GaVS4 [Cmmm, No. 65] (at 7.5 GPa) was studied in PBEsol (remark: doubtful), where its shortest Ga–neighbor distance in the first coordination shell equals 2.311 Å. Within PET-MAD-S 1.6 (machine-learned potential), NaCsGeBr6 [F-43m, No. 216] is found to have an incompressibility of 15 GPa. ordered Ge0.25Si0.75O2 [Immm, No. 71] (-3% uniaxial strain along [010]) was studied in PET-OMat-S (machine-learned potential), where its cell volume per atom equals 8.3 Å^3/atom. ordered Cd0.2Zn0.8S [R3m, No. 160] was studied in PBEsol (remark: without LO-TO splitting), where its highest optical phonon frequency at Γ equals 344 1/cm. Within PBE, La3Si2 [P4/mbm, No. 127] (-1% biaxial strain in the (110) plane) is found to have an ε⊥ (normal to the (110) plane) of 1.085 %. Within revPBE, ordered PbS0.5Se0.5 [R-3m, No. 166] (at 0.5 GPa) is found to have a calculated minimum vertical band gap of 0.303 eV. Experiment gives PbS0.5Se0.5 (alloy, Fm-3m) at ambient pressure a band gap of 0.33 eV (300 K). PdAuSn4Sb4 [C222, No. 21] (+2.4% uniaxial strain along [010], other dimensions held) was studied in PBEsol, where its mean distance to the closest neighbouring atom equals 2.828 Å, its shortest Au–neighbor distance in the first coordination shell equals 2.901 Å and its largest Au–ligand distance in the first coordination shell equals 2.931 Å. Ag2PdO2 [Immm, No. 71] (+2.4% biaxial strain in the (001) plane) was studied in PBE, where its largest Pd–ligand distance in the first coordination shell equals 2.070 Å and its ε⊥ (normal to the (001) plane) equals -2.996 %. Within HSE06@PBE, HfZr2O6 [P-3m1] (at 4 GPa) is found to have a calculated energy band gap of 5.45 eV. Ni2In-type Mn2Sn [P63/mmc] (+0.5% uniaxial strain along [1-100]) was studied in PBE, where its magnetization M equals 2.00 μ_B/atom. In the lab, unstrained Mn2Sn (P63/mmc) shows a saturation moment per atom of 0.9 μB. Within HSE06, w-BN [P63mc, No. 186] is found to have a calculated minimum vertical band gap of 9.873 eV. Experiment gives BN (hexagonal (layered), P63/mmc) a smallest direct gap of 6.42 eV (film, 300 K, photocurrent excitation spectroscopy). ideal beta-cristobalite GeO2 [Fd-3m, No. 227] (+2% biaxial strain in the (110) plane, other dimensions held) was studied in HSE06@PBE, where its calculated minimum vertical band gap equals 3.736 eV. When unstrained GeO2 (rutile, P42/mnm) is measured, the band gap is 4.68 eV (10 K, optical absorption). Within vdW-DF2, TaWS2Se2 [P3m1, No. 156] is found to have a mean density of states in a window of roughly ±0.2 eV centred on EF of 0.443 states/eV per atom. Within HSE06, rutile NiF2 [P42/mnm] (-1.6% biaxial strain in the (001) plane) is found to have a magnetization M of 0.00 μ_B/atom. Within LDA, δ-MoN [P63mc, No. 186] (remark: doubtful: it includes the strain energy of another functional's geometry) is found to have a ΔE (vs. P63/mmc phase) of -7.17 meV per atom. CdCl2 [R-3m, No. 166] (+2% biaxial strain in the (0001) plane, other dimensions held) was studied in PBE+D3(BJ), where its mean distance to the closest neighbouring atom equals 2.674 Å, its shortest Cl–neighbor distance in the first coordination shell equals 2.674 Å and its largest Cl–ligand distance in the first coordination shell equals 2.674 Å.